First-principles data

Q: What does r2SCAN give for RuSnSr₂O₆ (C2/m)?
A: The mean atomic volume is 12.8 Å3/atom.

Q: What does BEEF-vdW give for RuCr₃Mo₂Mn₂ (Pmmm) (at 3 GPa) (remark: doubtful)?
A: The magnetic moment per atom is 0.41 μB per atom.

Task: estimate the TM result for Pb2SiS4 (Ama2) (remark: doubtful: it includes the strain energy of another functional's geometry).
Answer: enthalpy of formation -0.70 eV atom⁻¹

Q: What does r2SCAN give for In₂AuTi₃ (P4/mmm) (+3% (001) biaxial strain)?
A: The electronic DOS in a window of about ±0.2 eV centered on the Fermi energy is 0.882 states/eV per atom, the energy difference ΔE with respect to the unstrained lattice is 15.22 meV per atom and the mean in-plane normal stress in the tension-positive convention is 4.277 GPa.

Q: What does EAM (force field) give for Cu₂Ag₂Co (I4/mmm) (-1% (001) biaxial strain)?
A: The energy difference ΔE with respect to the unstrained lattice is 0.658 meV per atom and the mean in-plane normal stress in the tension-positive convention is -0.777 GPa.

Q: What does BLYP give for FeW₄ (I4/m)?
A: The magnetic moment per atom is 0.43 μB per atom.

Q: What does AM05 give for ReKBr₆ (R-3) (-3% (0001) biaxial strain)?
A: The magnetic moment per atom is 0.25 μB per atom.

Q: What does LDA (VWN) give for ZrNa₂SeO₆ (R-3)?
A: The theoretical direct band gap is 2.062 eV.

Q: What does rVV10 give for C12H12N2O2 (P-1) (at 3 GPa) (remark: doubtful)?
A: The directionally averaged hole effective mass (harmonic mean) is 2.790 m₀.

Task: estimate the r2SCAN result for ZrGeSi4N8 (I-4).
Answer: electron effective mass m* 0.49 m₀

Q: What does PBEsol give for Hf₆GeAs₂ (P3)?
A: The energy difference ΔE with respect to the P-62m arrangement having 50% dissimilar-atom pairs is 0.082 meV per atom.

Experimentally, C6H6N4O2 (P-1) at ambient pressure has a volume of 9.31 Å³/atom (153 K, diffraction).
Task: estimate the HSE06+D3 result for C₆H₆N₄O₂ (P-1) (at 4 GPa).
Answer: mean atomic volume 8.0 Å3/atom

Q: What does r2SCAN give for SnMnNa₂O₄ (P2/m) (alternating spin-up and spin-down (010) planes)?
A: The magnetic moment per atom is 0.00 μB per atom.

Q: What does B3LYP give for HgK₄P₂ (R-3m)?
A: The theoretical direct band gap is 2.124 eV.

Q: What does rVV10 give for C2N2Te (Cmce) (at 3 GPa)?
A: The directionally averaged hole effective mass (harmonic mean) is 0.806 m₀.

Q: What does B3PW91 give for P₄SeO₇ (P-1)?
A: The theoretical energy band gap is 4.84 eV.

Q: What does PET-OMat-S (machine-learned potential) give for CoNi5Ti (I4mm)?
A: The enthalpy of formation is -0.07 eV atom⁻¹.

Q: What does PBEsol give for SrSiCl6 (Fm-3m)?
A: The mean atomic volume is 32.2 Å3/atom.

Q: What does PET-MAD-S 1.6 (machine-learned potential) give for Ga₃InP₃Sb (P3m1)?
A: The mean atomic volume is 23.7 Å3/atom.

Task: estimate the PET-MAD-S 1.6 (machine-learned potential) result for SnW₃ (Pm-3n).
Answer: mean atomic volume 16.7 Å3/atom

Task: estimate the PET-OMAD-S (machine-learned potential) result for Pd₅Rh₃ (I-4m2).
Answer: enthalpy of formation 0.09 eV atom⁻¹

Q: What does HSE06 give for Hg8Ge (I4/mmm)?
A: The theoretical energy band gap is 0.00 eV.

Task: estimate the PBEsol result for CoFe₃ (Immm).
Answer: enthalpy of formation -0.03 eV atom⁻¹

Q: What does rev-vdW-DF2 give for PbSbF₅ (Cc)?
A: The density ρ is 6.349 g cm⁻³, the average nearest-neighbor distance ⟨dNN⟩ is 2.184 Å, the lattice parameter a is 13.50 Å, the b lattice parameter is 6.020 Å, the lattice constant c is 6.124 Å and the angle between the a and c axes of the conventional cell is 117.0 deg.

Q: What does r²SCAN+D3(BJ)-ATM give for C10H10Br4N2Zn (P21/c) (on the lattice of C10H10Cl4N2Zn)?
A: The theoretical energy band gap is 2.03 eV.

Task: estimate the r2SCAN result for VRaF₆ (R-3m) (remark: doubtful).
Answer: directionally averaged hole effective mass (harmonic mean) 7.454 m₀

Q: What does r²SCAN+rVV10 give for Mn₃CrTe₈ (R-3m)?
A: The electronic DOS in a window of about ±0.4 eV centered on the Fermi energy is 0.365 states/eV per atom, the DOS spin polarization near EF is 51.47 % and the highest spin moment of any atom is 3.583 μB.

Q: What does MACE-MPA-0 (machine-learned potential) give for CaBe2Ge2-type Co₂UP₂?
A: The elastic stiffness c44 is 101.8 GPa, the Hill-averaged Poisson ratio is 0.294, the polycrystalline P-wave velocity is 5.240 km s⁻¹, the vt (polycrystal) is 2.831 km s⁻¹ and the Debye temperature from elastic constants is 392.6 K.

Task: estimate the PBEsol result for Ag₂ZnMgCs₂S₄ (C222).
Answer: enthalpy of formation -0.91 eV atom⁻¹

Q: What does HSE06+D3 give for GeH2ClI (Pna21) (at 4 GPa)?
A: The lattice parameter a is 8.174 Å, the b lattice parameter is 4.009 Å, the lattice constant c is 23.14 Å, the density ρ is 4.152 g cm⁻³, the average nearest-neighbor distance ⟨dNN⟩ is 1.839 Å and the minimum first-shell coordination distance d_min of I is 2.514 Å.

Task: estimate the HSE06 result for BiPtMgLi (F-43m) (in the LiMgPtSb lattice).
Answer: theoretical energy band gap 0.00 eV

Task: estimate the r2SCAN result for Ni₅Pt₄Ru₂Fe₂ (Cm).
Answer: electronic DOS in a window of about ±0.4 eV centered on the Fermi energy 0.869 states/eV per atom, DOS spin polarization near EF -32.78 % and highest spin moment of any atom 3.307 μB